Simulation summary

* chalcopyrite AgGaS2 in I-42d, (110) surface, 12.0 Å film: PBE0@PBE computed electronic band gap 3.50 eV [lab value: bulk AgGaS2 (chalcopyrite, I-42d): band gap 2.7 eV (298 K)]
* TiHf2NbC4 in C2/m: GGA-PBE computed electronic band gap 0.00 eV
* CsInO2 in P6_3/mmc, (11-20) surface plane, thickness t = 6.8 Å: GGA-PBEsol computed electronic band gap 2.11 eV
* tetragonal Cu2HgI4, (101) surface plane, thickness t = 11.1 Å: HSE computed electronic band gap 2.05 eV [lab value: Cu2HgI4 (I-42m): band gap 1.96 eV (film, optical measurement)]
* ordered Ge0.5Si0.5O2 in P-42_1m, (100) surface plane, thickness t = 6.5 Å: HSE06@PBE computed electronic band gap 4.70 eV
* LaYGeI2 in R3m, atomically thin sheet, 1-layer: r²SCAN computed electronic band gap 0.51 eV
* ordered Al0.5Ga0.5As in Cm, (010) surface plane, thickness t = 6.0 Å: HSE06@PBE computed electronic band gap 1.52 eV
* α-cristobalite SiO2 in P4_12_12, (100) surface plane, thickness t = 5.0 Å: HSE06@PBE computed electronic band gap 7.62 eV [lab value: bulk SiO2 (amorphous, fused silica): band gap 8.9 eV]
* Na4MgTe2BrCl in I4mm: r²SCAN computed electronic band gap 1.13 eV
* AlInO3 in R3c, (11-20) surface, 7.7 Å film: GGA-PBEsol computed electronic band gap 1.79 eV
* BaSeS3 in P2_1/m: HSE06@PBE computed electronic band gap 1.82 eV
* HfW in Cmmm, (100) surface plane, thickness t = 10.0 Å: DFT-LDA computed electronic band gap 0.00 eV
* α-PbO2-type SnO2: HSE computed electronic band gap 2.69 eV [lab value: SnO2 (Pbcn): band gap 3.74 eV (film, optical transmission)]
* GaAlPSb in R3m, (11-20) surface plane, thickness t = 8.2 Å: revPBE+D3(BJ) computed electronic band gap 0.98 eV
* Sc2GaAlS6 in Cm: GW (G₀W₀@PBE) computed electronic band gap 2.40 eV
* alpha-GeTe in R3m: HSE06@PBE computed electronic band gap 0.83 eV [lab value: optical gap 0.8 eV (crystalline, approximate absorption edge, probably Burstein-shifted above the true gap)]
* luzonite-type InGa3P4 in P-43m: GW (G₀W₀@PBE) computed electronic band gap 1.95 eV
* monoclinic HfO2 in P21/c: HSEsol computed electronic band gap 5.52 eV [lab value: band gap 5.9 eV]
* Cd2ZnTe3 in P3m1, (11-20) surface plane, thickness t = 6.9 Å: HSE06@PBE computed electronic band gap 2.21 eV
* α-GeSe, atomically thin sheet, layer count 3: HSE03 computed electronic band gap 1.26 eV [lab value: GeSe (Pnma): band gap 1.26 eV (nanostructure, 4 layers, diffuse reflectance)]
* thortveitite-type Mg2As2O7, (110) surface plane, thickness t = 10.2 Å: HSE06@PBE computed electronic band gap 5.42 eV
* In5GaAs6 in Pm: DFT-LDA computed electronic band gap 0.00 eV
* BaSrTiPbO6 in Cm: revPBE computed electronic band gap 1.16 eV
* LaYO3 in P21/m, (010) surface, 5.6 Å film: DFT-LDA computed electronic band gap 2.48 eV
* ordered Hf0.5Ti0.5O2 in I4_1/a: GGA-PBE computed electronic band gap 3.18 eV [lab value: Hf0.5Ti0.5O2 (orthorhombic, Pbcn): optical gap 3.42 eV (film, annealed, indirect allowed transition, XPS Hf:Ti 0.38:0.62, optical absorption)]
* ordered Ga0.25Al0.75N in Pmn2_1, (100) surface plane, thickness t = 6.3 Å: PBE0@PBE computed electronic band gap 4.53 eV [lab value: Ga0.25Al0.75N (alloy, P63mc): band gap 5.2 eV (film, doped, 295 K, photoluminescence)]
* LiSbF2Br2 in Pmn2_1, (100) surface plane, thickness t = 5.9 Å: DFT-LDA computed electronic band gap 2.22 eV
* NbWO4 in I-4m2, (100) surface plane, thickness t = 8.0 Å: optB86b-vdW computed electronic band gap 0.00 eV
* dhcp Ag, (0001) surface plane, thickness t = 16.5 Å: LDA (VWN) computed electronic band gap 0.00 eV [lab value: bulk Ag (phase not stated): band gap 0 eV (a metal, no gap)]
* ordered Cd0.5Hg0.5Te in P3m1, (11-20) surface plane, thickness t = 4.6 Å: HSE computed electronic band gap 2.60 eV
* InGaPAs in Cm, (010) surface plane, thickness t = 10.3 Å: GGA-PBE computed electronic band gap 0.98 eV
* Cd2Hg2ZnS5 in Imm2, (100) surface plane, thickness t = 8.1 Å: GGA-PBEsol computed electronic band gap 1.17 eV